Computed values

Cd3MnTe4 (R3m), no spin / PBEsol / volume per atom: 30.8 A^3/atom
NiRu3Co2 (Amm2, #38), +3% biaxial strain in the (100) plane / r2SCAN / volume per atom: 12.7 A^3/atom
Ti2MoIr2CoAl2 (P-4m2, #115) / PBEsol / volume per atom: 13.8 A^3/atom
Cs2CuF4 (I4/mmm) / vdW-DF / volume per atom: 20.4 A^3/atom
C2H6Hg2O6S2 (C2/c, #15) / MACE-MPA-0+D3(BJ) (machine-learned potential) / volume per atom: 13.1 A^3/atom
MoNi3 (P63/mmc, #194) / r2SCAN / volume per atom: 11.6 A^3/atom [experimental value: MoNi3 (Pmmn): volume 11.90 Å³/atom (diffraction)]
FePd7 (Fm-3m, #225) / r2SCAN / volume per atom: 14.7 A^3/atom
Cd6LaSc (P4/mmm), +0.8% biaxial strain in the (001) plane / r2SCAN / volume per atom: 23.1 A^3/atom